First-principles data

| formula | symmetry | system | method | result | experiment |
|---|---|---|---|---|---|
| Se | C2, #5 | under +2% of biaxial strain in the (11-20) plane | PBEsol | a-axis length 7.172 Å; b 3.943 Å; c-axis length 5.238 Å | - |
| Ga$_3$PAsSb | P3m1, #156 | substitutional Sn impurity at the Sb site (Sn$_{\mathrm{Sb}}$), 1 in 4 | PBEsol | a-axis length 4.031 Å; c-axis length 10.07 Å; mean distance between the dopant and its 4 nearest neighbours 2.576 Å; volumetric strain based on volume per atom -0.352 % | - |
| Ru$_4$Ge$_3$Si | R3, #146 | substitutional Al impurity at the Si site (Al$_{\mathrm{Si}}$), 1 in 4 | r2SCAN | a-axis length 6.839 Å; c-axis length 8.316 Å; mean distance between the dopant and its 4 nearest neighbours 2.511 Å; volumetric strain based on volume per atom 0.197 % | - |
| NbCrN | P4/nmm, #129 | - | r2SCAN | a-axis length 3.006 Å; c-axis length 7.360 Å | a = 3.029, c = 7.36 Å (powder X-ray diffraction) |
| Al3AsSb2 | P3m1 | Te substituting for As (site 1 of 2), 25% Te | PBEsol | a-axis length 4.284 Å; c-axis length 20.99 Å; mean distance between the dopant and its 4 nearest neighbours 2.697 Å; volumetric strain based on volume per atom 2.499 % | - |
| Heusler TiFe$_2$Sn | - | - | r2SCAN | a-axis length 5.995 Å | a = 6.074 Å (diffraction) |
| Co$_4$SiGe$_3$ | R3, #146 | substitutional Fe impurity at the Co site (Fe$_{\mathrm{Co}}$) (next to 6 Co, 6 Ge and 1 Si), under -1% of biaxial strain in the (0001) plane ({111} on the underlying cubic axes), 25% Fe | PBEsol | a-axis length 6.351 Å; c-axis length 7.908 Å; mean distance between the dopant and its 13 nearest neighbours 2.591 Å; volumetric strain based on volume per atom 0.325 % | - |
| CuZnS$_2$ | P3m1, #156 | substitutional Sb impurity at the Cu site (Sb$_{\mathrm{Cu}}$), under +2% of biaxial strain in the (0001) plane, 1 in 9 | PBEsol | a-axis length 3.741 Å; c-axis length 6.151 Å; mean distance between the dopant and its 4 nearest neighbours 2.479 Å; volumetric strain based on volume per atom 1.024 % | - |
| IrPt3Ge2Si2 | Pm | As substituting for Ge (next to 2 Ge, 1 Ir and 5 Pt), 12.5% As | PBE | a-axis length 5.631 Å; b 3.665 Å; c-axis length 6.152 Å; mean distance between the dopant and its 8 nearest neighbours 2.715 Å; volumetric strain based on volume per atom 0.423 % | - |
| monoclinic HfO$_2$ | - | - | r2SCAN | a-axis length 5.092 Å; b 5.159 Å; c-axis length 5.269 Å | a = 5.117, b = 5.175, c = 5.291 Å (on the paper's own axes) |
| InGa$_3$S$_4$ | P3m1, #156 | - | r2SCAN+D3(BJ) | a-axis length 3.642 Å; c-axis length 15.77 Å | - |
| Nb1 Re1 S8 W2 | Pmm2, orthorhombic | W-site Ta (site 2 of 2), substituted fraction x = 1/4 | r2SCAN+D3(BJ) | a-axis length 3.258 Å; b 12.02 Å; c-axis length 5.579 Å; mean distance between the dopant and its 6 nearest neighbours 2.444 Å; volumetric strain based on volume per atom 1.408 % | - |
| CdZnSSe | P3m1, #156 | - | PBE | a-axis length 4.089 Å; c-axis length 6.829 Å; mass density 4.850 g/cm^3; average distance from each atom to its closest neighbor 2.485 Å; mean bond length at the Cd site for 4-fold coordination 2.600 Å | - |
| Ga$_3$As$_2$Sb | Imm2, #44 | - | PBE | a-axis length 4.182 Å; b 12.55 Å; c-axis length 5.919 Å; mass density 5.138 g/cm^3; average distance from each atom to its closest neighbor 2.527 Å; mean bond length at the Ga site for 4-fold coordination 2.564 Å | - |
| SnSi9 | R3m | Al substituting for Sn, 1 in 4 | r2SCAN | a-axis length 3.901 Å; c-axis length 48.33 Å; mean distance between the dopant and its 4 nearest neighbours 2.418 Å; volumetric strain based on volume per atom -1.109 % | - |
| rock salt HfC | - | - | PBE | a-axis length 4.657 Å; mass density 12.53 g/cm^3; average distance from each atom to its closest neighbor 2.329 Å; shortest interatomic distance 2.329 Å | a = 4.64 Å (powder, X-ray diffraction), density = 12.67 g/cm³ (rock salt, theoretical density) |
| NaBaPdH3 | P63/mmc | - | PBE | a-axis length 6.089 Å; c-axis length 6.198 Å | a = 6.049, c = 6.061 Å (single crystal, 150 K, single-crystal X-ray diffraction) |
| Nb$_2$W$_2$S$_5$Se$_3$ | P3m1, #156 | substitutional I impurity at the Se site (I$_{\mathrm{Se}}$) (site 2 of 3), 1 in 9 | PBE+D3(BJ) | a-axis length 3.276 Å; c-axis length 24.78 Å; mean distance between the dopant and its 3 nearest neighbours 2.789 Å; volumetric strain based on volume per atom 1.327 % | - |
| Hf$_2$TaC$_3$ | P$\bar{3}$m1, #164 | - | PBEsol | a-axis length 3.214 Å; c-axis length 7.891 Å | - |
| HgZnS$_2$ | P3m1, #156 | - | r2SCAN | a-axis length 3.971 Å; c-axis length 6.635 Å | - |
| Zn$_2$SSe | P$\bar{4}$m2, #115 | substitutional Mn impurity at the Zn site (Mn$_{\mathrm{Zn}}$), 25% Mn | PBEsol | a-axis length 3.908 Å; c-axis length 5.520 Å; mean distance between the dopant and its 4 nearest neighbours 2.426 Å; volumetric strain based on volume per atom 1.800 % | - |
| La$_2$Au$_2$SnAs | P$\bar{6}$m2, #187 | - | PBE | a-axis length 4.673 Å; c-axis length 8.128 Å; mass density 9.349 g/cm^3; average distance from each atom to its closest neighbor 2.914 Å; shortest interatomic distance 2.698 Å | - |
| IrCoAl$_2$ | P4/mmm, #123 | - | PBEsol | a-axis length 2.923 Å; c-axis length 5.789 Å | - |
| MnCoPt$_3$Ni$_3$ | P4mm, #99 | substitutional Fe impurity at the Pt site (Fe$_{\mathrm{Pt}}$) (next to 4 Co, 4 Ni and 4 Pt), 16.7% Fe | PBEsol | a-axis length 3.721 Å; c-axis length 7.141 Å; mean distance between the dopant and its 12 nearest neighbours 2.588 Å; volumetric strain based on volume per atom -1.783 % | - |